First-principles data

Crystal, Symmetry, System, Method, Calculated energy gap [eV], experimental value
NiPd2F6, Pbcn, -, r2SCAN+U, 1.9, -
AuF4, Fdd2, -, HSE06+D3, 2.0, -
Fe3CoGe4, R3, -, DFT-r2SCAN, 0.0, -
Cu2GeSb2S6, P-42m, -, DFT-HSE06, 1.7, -
MnSO3, R-3, -, r2SCAN+U, 4.5, -
Ni4AgZn4Al, P4/m, -, DFT-HSE06, 0.0, -
Ca2FeNbO6, P1, -, DFT-HSE06, 2.5, -
Cs2RuH8, C2/c, -, DFT-HSE06, 4.2, -
TaVGe2, C2/m, -, DFT-r2SCAN, 0.0, -
normal spinel Mg2TiO4, -, NM calculation, DFT-r2SCAN, 5.0, -
PtGaAl, P4/nmm, -, DFT-r2SCAN, 0.0, -
MgPd5P4, P21/c, -, r2SCAN+rVV10, 0.0, -
ZnGeSiO5, C2/c, -, DFT-r2SCAN, 3.7, -
C13H2, P-1, -, r2SCAN+rVV10, 0.2, -
Mg3SbN, R-3m, -, DFT-HSE06, 1.4, "Mg3SbN (Pm-3m): smallest direct gap 1.3 eV (film, 295 K, optical absorption onset)"
Zn2Ge4(NH3)4(CH3)4SeS7, P1, -, DFT-HSE06, 3.6, -